Computed values

Formula, Space group, Case, Method, Remark, Highest optical phonon frequency at Γ [cm^-1], experiment
Heusler MgNi2In, Fm-3m, -, PBE, without LO-TO splitting, 272, -
aluminum nitride (AlN), -, "(0001) biaxial strain, ε = +1.2%", PBE+D4, without LO-TO splitting, 718, "AlN (F-43m): highest zone-centre phonon = 646 cm⁻¹ (film, infrared spectroscopic ellipsometry)"
Ba2BiTaO6, P21/c, -, MACE-MPA-0+D3(BJ) (machine-learned potential), without LO-TO splitting, 728, -
hexagonal cesium magnesium chloride, P63/mmc, "(0001) biaxial strain, ε = -3%", PBE, without LO-TO splitting, 365, -
YbMg2SbBi, P3m1, -0.75% uniaxial strain along [0001], PBE, without LO-TO splitting, 226, -
B2 RuAl, Pm-3m, -1.2% uniaxial strain along [001], SevenNet-l3i5 (machine-learned potential), without LO-TO splitting, 241, -
SnGe3, P3m1, -, SevenNet-l3i5 (machine-learned potential), without LO-TO splitting, 219, -
TiTa2NbN4, P2/m, -, MACE-MPA-0 (machine-learned potential), without LO-TO splitting, 544, -
Cd2SbBr, R-3m, -, PBE, without LO-TO splitting, 116, -
GaAl2B3Sb6, P3m1, -, PBEsol, without LO-TO splitting, 553, -
Ag2PdH4, I4/mmm, -, PBE, without LO-TO splitting, 1671, -
alpha-germanium nitride, -, -, PET-OMat-S (machine-learned potential), without LO-TO splitting, 850, "Ge3N4 (Fd-3m): highest zone-centre phonon = 854 cm⁻¹ (polycrystal, Raman)"
LiAuO, Fddd, -, MACE-MPA-0 (machine-learned potential), without LO-TO splitting, 480, -
K2PtC2, P-3m1, +4.5% biaxial strain in the (11-20) plane, r2SCAN, without LO-TO splitting, 1728, "unstrained K2PtC2 (P-3m1): highest zone-centre phonon = 1840 cm⁻¹ (powder, Raman)"
Sb2SSeTe, -, "2D sheet, in-plane strain: +3%, biaxial", PBE+D3(BJ), without LO-TO splitting, 225, -
zinc-blende GaAs, F-43m, -1% uniaxial strain along [111], MACE-MPA-0 (machine-learned potential), without LO-TO splitting, 251, unstrained GaAs (F-43m): highest zone-centre phonon = 269 cm⁻¹ (far-infrared ellipsometry)
NaTaS3, R3c, -, MACE-MPA-0+D3(BJ) (machine-learned potential), without LO-TO splitting, 476, -
Rb2O6IBr, Cm, -, MACE-MPA-0 (machine-learned potential), without LO-TO splitting, 779, -
cassiterite (tin dioxide), -, -, LDA, without LO-TO splitting, 755, "highest zone-centre phonon = 773 cm⁻¹ (rutile (cassiterite), Raman)"
zinc telluride (ZnTe), -, -, SCAN, without LO-TO splitting, 183, highest zone-centre phonon = 176.8 cm⁻¹ (inelastic neutron scattering at room temperature)
BaAl2SnO6, R32, -, SevenNet-0+D3(BJ) (machine-learned potential), without LO-TO splitting, 745, -
In3PAs2, I-4m2, -, PBE, without LO-TO splitting, 284, -
boron nitride (BN), F-43m, "(001) biaxial strain, ε = +2%", PBE+D4, without LO-TO splitting, 1019, "unstrained BN (zinc blende (cubic), F-43m): highest zone-centre phonon = 1056 cm⁻¹ (Raman scattering)"
ScGaAl2N4, Pm, -, r2SCAN, without LO-TO splitting, 733, -